Within BLYP, LiH in R3m, #160 is found to have a computed smallest direct gap of 3.703 eV.
Mg5TeSe4 in Immm was studied in r2SCAN, where its static dielectric constant equals 21.
Within r2SCAN, laurite (RuS₂) (P = 6 GPa) is found to have a Poisson's ratio (Hill average) of 0.228, a longitudinal speed of sound in a polycrystal of 7.938 km/s, a transverse speed of sound in a polycrystal of 4.712 km/s and an elastic Debye temperature of 638.1 K.
NaBeP in P-6m2 was studied in PET-MAD-S 1.6 (machine-learned potential), where its bulk modulus equals 52 GPa.
Within PBEsol, TiZrSSe3 in P3m1 is found to have a density of states within about 0.2 eV of the Fermi level of 0.178 states/eV per atom.
Within HSE03, BaGeSb in P6̄m2, #187 (at the lattice parameters of BaGeAs) (remark: doubtful) is found to have a mean Fermi velocity of 6.811 10⁵ m/s.
AcLi₂NaP₂ in P3̄m1, #164 ((0001) in-plane biaxial strain of -4.5%) was studied in HISS+SOC, where its computed smallest direct gap equals 1.771 eV.
BiIn₂AgI₆ in R3, #146 was studied in HSE06, where its computed smallest direct gap equals 2.148 eV.
In₅Au in P4/mmm, #123 was studied in MS-B86bl, where its formation energy equals -0.1 eV per atom.
Au3BiS4 in I-42m was studied in MS1, where its formation energy equals 0.2 eV per atom.
Within HSE12s, InCu₂Ba₂ in Immm, #71 (remark: doubtful: this method may have relaxed the cell to another structure than the given one) is found to have a density of states within about 0.2 eV of the Fermi level of 0.609 states/eV per atom.
Ga₂MnSe₄ in I4̄2m, #121 was studied in PBEsol, where its volume equals 24 Å³ per atom. In experiments on Ga2MnSe4 (I-4), the volume is 24.76 Å³/atom (diffraction).